With GGA-PBE, we obtain for orthorhombic ZrTa2C3 [#71] a density of states within about 0.2 eV of the Fermi level of 0.295 states/eV per atom.
Calculations on orthorhombic TiTa2 [#63] with GGA-PBEsol yield a density of states within about 0.2 eV of the Fermi level of 1.692 states/eV per atom, a shear modulus (Hill average) of 29.35 GPa, a Young's modulus (Hill average) of 83.32 GPa, a Poisson's ratio (Hill average) of 0.420, a longitudinal speed of sound in a polycrystal of 4.007 km/s and a transverse speed of sound in a polycrystal of 1.491 km/s.
With r2SCAN meta-GGA, we obtain for NbCo2Al [P4/mmm] a density of states within about 0.2 eV of the Fermi level of 0.648 states/eV per atom, a mean Fermi velocity of 4.268 10⁵ m/s, a shear modulus (Hill average) of 102.4 GPa, a Young's modulus (Hill average) of 264.2 GPa, an elastic constant C11 of 333.5 GPa and an elastic constant C12 of 140.0 GPa.
With GGA-PBEsol, we obtain for rock-salt YS [#225] ((001) plane strained biaxially by -1.6%) a density of states within about 0.2 eV of the Fermi level of 0.418 states/eV per atom, a mean Fermi velocity of 9.215 10⁵ m/s, a Drude plasma energy (mean over directions) of 7.146 eV, a Drude plasma energy (in the basal plane) of 7.203 eV, a Drude plasma energy (along c) of 7.031 eV and a resistivity times mean free path, ρλ (mean over directions) of 9.479 10⁻¹⁶ Ω m².
With LDA (VWN), we obtain for Zr3Sc [Pm-3m] a density of states within about 0.2 eV of the Fermi level of 1.467 states/eV per atom and a mean Fermi velocity of 3.582 10⁵ m/s.
With PW91, we obtain for Ti2CSn MAX phase (ε_[0001] = -1%, uniaxial) a density of states within about 0.2 eV of the Fermi level of 0.449 states/eV per atom.
With LDA (VWN), we obtain for tetragonal TiTa2Al [#123] a density of states within about 0.2 eV of the Fermi level of 1.065 states/eV per atom and a mean Fermi velocity of 2.919 10⁵ m/s.
Calculations on ScNi2In [Fm-3m] with GGA-PBEsol yield a density of states within about 0.2 eV of the Fermi level of 0.612 states/eV per atom, a mean Fermi velocity of 4.894 10⁵ m/s, a shear modulus (Hill average) of 58.48 GPa, a Young's modulus (Hill average) of 153.3 GPa, an elastic constant C11 of 184.0 GPa and an elastic constant C12 of 110.5 GPa.
Calculations on rhombohedral TiTaGe2 [#166] with DFT-LDA yield a density of states within about 0.2 eV of the Fermi level of 0.600 states/eV per atom and a mean Fermi velocity of 4.028 10⁵ m/s.
With PW91, we obtain for tetragonal ordered In0.5Ga0.5SbN2 [#82] (in the unit cell of InGaAl2N4) a density of states within about 0.2 eV of the Fermi level of 0.402 states/eV per atom.
Calculations on tetragonal IrPdSi2 [#123] with GGA-PBEsol yield a density of states within about 0.2 eV of the Fermi level of 0.633 states/eV per atom and a mean Fermi velocity of 5.045 10⁵ m/s.
With r2SCAN meta-GGA, we obtain for B2 ScPt [Pm-3m] a density of states within about 0.2 eV of the Fermi level of 0.514 states/eV per atom, a mean Fermi velocity of 8.490 10⁵ m/s, a Drude plasma energy (mean over directions) of 7.558 eV and a resistivity times mean free path, ρλ (mean over directions) of 7.381 10⁻¹⁶ Ω m².
With r2SCAN meta-GGA, we obtain for L12 LaPd3 [#221] (remark: doubtful) a density of states within about 0.2 eV of the Fermi level of 0.233 states/eV per atom.
Calculations on TiOs [Pm-3m] (on the lattice of HfOs) with GGA-PBEsol yield a density of states within about 0.2 eV of the Fermi level of 0.196 states/eV per atom and a mean Fermi velocity of 6.294 10⁵ m/s.
Calculations on TiWMoAl [F-43m] with GGA-PBEsol yield a density of states within about 0.2 eV of the Fermi level of 1.030 states/eV per atom, a mean Fermi velocity of 2.516 10⁵ m/s, a shear modulus (Hill average) of 44.94 GPa, a Young's modulus (Hill average) of 125.7 GPa, an elastic constant C11 of 221.2 GPa and an elastic constant C12 of 197.4 GPa.
Calculations on hexagonal NiSe [#194] (in the unit cell of NiS) with DFT-LDA yield a density of states within about 0.2 eV of the Fermi level of 0.499 states/eV per atom, a mean Fermi velocity of 4.687 10⁵ m/s and a largest spin moment on one atom of 0.000 μB.
Calculations on AgNi2Sn [Fm-3m] with DFT-LDA yield a density of states within about 0.2 eV of the Fermi level of 0.520 states/eV per atom and a mean Fermi velocity of 6.626 10⁵ m/s.
As measured, Ag (Fm-3m) at ambient pressure has a plasma energy of 9.2 eV (Drude fit with constant interband permittivity), a plasma energy of 9.1 eV (300 K, infrared Drude fit) and a plasma energy of 8.81 eV. With r2SCAN meta-GGA, we obtain for 4H-Ag [#194] (P = 7.5 GPa) a density of states within about 0.2 eV of the Fermi level of 0.256 states/eV per atom, a mean Fermi velocity of 14.37 10⁵ m/s, a Drude plasma energy (mean over directions) of 9.337 eV, a Drude plasma energy (in the basal plane) of 9.287 eV, a Drude plasma energy (along c) of 9.435 eV and a resistivity times mean free path, ρλ (mean over directions) of 8.370 10⁻¹⁶ Ω m².
With GGA-PBEsol, we obtain for tetragonal Ti2CuAl [#123] a density of states within about 0.2 eV of the Fermi level of 0.870 states/eV per atom, a shear modulus (Hill average) of 64.15 GPa, a Young's modulus (Hill average) of 165.4 GPa, an elastic constant C11 of 182.2 GPa, an elastic constant C12 of 94.25 GPa and an elastic constant C13 of 110.5 GPa.
With LAK, we obtain for rhombohedral TaSiC2 [#160] a density of states within about 0.2 eV of the Fermi level of 0.345 states/eV per atom and a mean Fermi velocity of 3.832 10⁵ m/s.
Calculations on cubic NbCu3 [#221] (in the unit cell of NbZn3) with GGA-PBEsol yield a density of states within about 0.2 eV of the Fermi level of 1.822 states/eV per atom, a mean Fermi velocity of 1.930 10⁵ m/s and a largest spin moment on one atom of 0.000 μB.
With DFT-LDA, we obtain for hexagonal AlI [#194] a density of states within about 0.2 eV of the Fermi level of 0.179 states/eV per atom and a mean Fermi velocity of 5.988 10⁵ m/s.
Experiment gives unstrained Ti (P63/mmc) a plasma energy of 2.52 eV (Drude fit by eye to infrared optical constants). Calculations on cubic Ti [#225] (+1.6% biaxial strain parallel to (111), zero out-of-plane strain) with DFT-LDA yield a density of states within about 0.2 eV of the Fermi level of 1.738 states/eV per atom, a mean Fermi velocity of 3.436 10⁵ m/s, a Drude plasma energy (mean over directions) of 5.884 eV, a Drude plasma energy (in the basal plane) of 5.910 eV, a Drude plasma energy (along c) of 5.832 eV and a resistivity times mean free path, ρλ (mean over directions) of 5.359 10⁻¹⁶ Ω m².
With WC, we obtain for orthorhombic SrPd [#63] a density of states within about 0.2 eV of the Fermi level of 0.268 states/eV per atom and a mean Fermi velocity of 3.445 10⁵ m/s.